Computed values

r²SCAN predicts that CdZnCa<sub>4</sub>As<sub>4</sub> (space group Cm) has a theoretical density of 4.302 g/cc, an average nearest-neighbor distance ⟨d<sub>NN</sub>⟩ of 2.741 Å, a lattice parameter a of 16.17 Å, a unit-cell parameter b of 4.249 Å, a unit-cell parameter c of 7.169 Å and a conventional unit-cell parameter β of 91.02 °. HSE06 predicts that MgSrAsCl (space group R3m) has a calculated direct band gap of 2.314 eV. DD-RSH-CAM predicts that ScGaAl2N4 (space group Pm) (-1% biaxial strain in the (100) plane) has a calculated energy gap of 4.92 eV. r²SCAN gives TiKF<sub>2</sub>Br<sub>2</sub> (space group P4/mmm) a spin polarisation in the vicinity of the Fermi level of 99.68 % and a highest spin magnetic moment among all atomic sites of 0.773 Bohr magnetons. SG4 predicts that Al<sub>2</sub>Cu<sub>2</sub>NiRhNb<sub>2</sub> (space group P-4m2) has a mean atomic volume of 13.8 Å³ per atom. PBEsol gives AuPdRuV (space group Pmmm) a VRH Poisson's ratio of 0.295, a longitudinal sound velocity v<sub>l</sub> (polycrystalline) of 5.407 km/s, an aggregate shear-wave velocity V<sub>S</sub> of 2.914 km/s and a Debye temperature from elastic wave velocities of 398.9 K. r²SCAN gives CuSrSi (space group P6<sub>3</sub>/mmc) a mean atomic volume of 22.6 Å³ per atom. PBEsol gives hexagonal LiO (space group P63/mmc) (remark: without LO-TO splitting) a highest optical phonon frequency at Γ of 825 cm^-1. In experiments on it, the highest zone-centre phonon is 790 cm⁻¹ (powder, Raman). r2SCAN+D3(BJ)-ATM gives PdNa<sub>2</sub>O<sub>2</sub> (space group Cmc2<sub>1</sub>) a calculated energy gap of 1.89 eV. HSE06 gives LuNa<sub>3</sub>BrCl<sub>5</sub> (space group P1) a K<sub>0</sub> of 21 GPa. PBEsol gives SrPtGa3 (space group I4mm) (at 5 GPa) a density of states N(E) averaged over approximately E<sub>F</sub> ± 0.2 eV of 0.393 states/eV per atom. LDA predicts that CO2 (space group P42/mnm) (at 2 GPa) has a calculated direct band gap of 7.160 eV. r²SCAN predicts that AgRh (space group P-3m1) (on the lattice of RhPd) has a density of states N(E) averaged over approximately E<sub>F</sub> ± 0.2 eV of 0.989 states/eV per atom, an average v<sub>F</sub> of 3.711 10⁵ m/s, an unscreened plasma energy averaged over polarisation directions of 6.208 eV, an in-plane Drude plasma frequency of 6.544 eV, a Drude ħω_p (c-axis component) of 5.472 eV and an orientationally averaged ρλ figure of merit of 7.968 10⁻¹⁶ Ω m². PBEsol on HSE06 bands+SOC predicts that SnHfS<sub>4</sub> (space group P3m1) has a mobility of holes parallel to the basal plane at T = 300 K of 32.99 cm2/V·s and a μ<sub>h</sub> (strain-plane average, 300 K) of 32.99 cm2/V·s. HISS gives BiGaO<sub>4</sub> (space group Cmmm) (+4.5% shear strain between [100] and [001]) a calculated direct band gap of 2.408 eV, an energy relative to the unstrained structure of 5.489 meV atom⁻¹ and a shear stress component of 3.455 GPa. PET-OMAD-S (machine-learned potential) predicts that CrVNb<sub>4</sub>C<sub>2</sub>N<sub>4</sub> (space group Cm) (-3% biaxial strain in the (100) plane) has a mean atomic volume of 9.7 Å³ per atom.